DFT results

compound & symmetry & case & method & result & lab value \\
\hline
magnesium tantalum sulfide (MgTa2S4) & Pnnm & - & r2SCAN, under hydrostatic pressure & bulk modulus under hydrostatic pressure 97 GPa & - \\
potassium cobalt iodide (K2CoI4) & P21/m & - & r2SCAN meta-GGA & magnetic moment 0.00 μB/atom & - \\
HLaMnSi & P4/nmm & - & r2SCAN meta-GGA & formation energy -0.71 eV/atom & - \\
hafnium nickel phosphide (Hf2NiP) & P21/m & - & r2SCAN meta-GGA & magnetic moment 0.00 μB/atom & - \\
barium magnesium antimonide (BaMg5Sb4) & I-4m2 & - & HSEsol & magnetic moment 0.00 μB/atom & - \\
K2PdF4 (potassium tetrafluoropalladate(II)) & I4/mmm & - & r2SCAN meta-GGA & formation energy -2.35 eV/atom & - \\
CsKTl2F6 & F-43m & no spin & r2SCAN meta-GGA & volume 21.5 Å³/atom & - \\
Rh5Cu2Ga3 intermetallic & R-3m & - & r2SCAN meta-GGA & magnetic moment 0.00 μB/atom & - \\
FeZr(BO3)2 & R-3 & - & DFT (PBE) & magnetic moment 0.00 μB/atom & - \\
ScNiIn2 intermetallic & Cmcm & - & r2SCAN meta-GGA & magnetic moment 0.00 μB/atom & - \\
cesium potassium scandium fluoride (Cs2KScF6) & Fm-3m & - & r2SCAN meta-GGA & density 3.99 g/cm³; energy above competing phases -42 meV/atom & - \\
MgSeO3 (magnesium selenite) & Pnma & - & r2SCAN+rVV10 & density 4.48 g/cm³; energy above competing phases 17 meV/atom; cohesive energy 4.43 eV/atom & - \\
barium silver gold telluride (BaAgAuTe2) & Pnma & - & r2SCAN+rVV10 & density 7.91 g/cm³; cohesive energy 3.71 eV/atom & - \\
Na2LaTiO4 & P2/c & - & r2SCAN meta-GGA & density 4.59 g/cm³; cohesive energy 5.46 eV/atom & - \\
Y2Fe12Co5 intermetallic & R-3m & - & r2SCAN meta-GGA & density 7.40 g/cm³; energy above competing phases 86 meV/atom; cohesive energy 4.67 eV/atom; states at Fermi level 0.67 per eV per atom & - \\
HfIrSn & P-62m & - & DFT (PBE) & density 14.03 g/cm³; energy above competing phases 21 meV/atom; cohesive energy 6.31 eV/atom; states at Fermi level 0.19 per eV per atom & - \\
KBiF4 & P4/mmm & - & r2SCAN meta-GGA & magnetic moment 0.00 μB/atom & - \\
Ga2SeTe2 & Cc & - & DFT (PBE) & theoretical least direct gap 0.45 eV & Ga2SeTe2 (defect zincblende, vacancies without long-range order, F-43m): band gap 1.27 eV (optical transmission and reflectance) \\
sodium lanthanum zinc germanide (NaLaZn2Ge2) & P-3m1 & - & r2SCAN meta-GGA & formation energy -0.50 eV/atom & - \\
titanium niobium silicide (TiNbSi) & P-62m & - & r2SCAN meta-GGA & formation energy -0.57 eV/atom & - \\
NaSbO2 (sodium antimonite) & C2/c & - & HSE06 hybrid DFT & formation energy -1.48 eV/atom & - \\
SrRuOF4 & C2/c & - & r2SCAN meta-GGA & largest atomic moment 0.78 μB; magnetisation 0.00 T; lead of parallel spins over the best other order -135 meV per magnetic atom & - \\
indium iridium sulfide (InIrS) & Pmn21 & - & r2SCAN meta-GGA & formation energy -0.40 eV/atom & - \\
lithium thulium fluoride (LiTmF4) & P21/m & - & r2SCAN meta-GGA & density 6.52 g/cm³ & - \\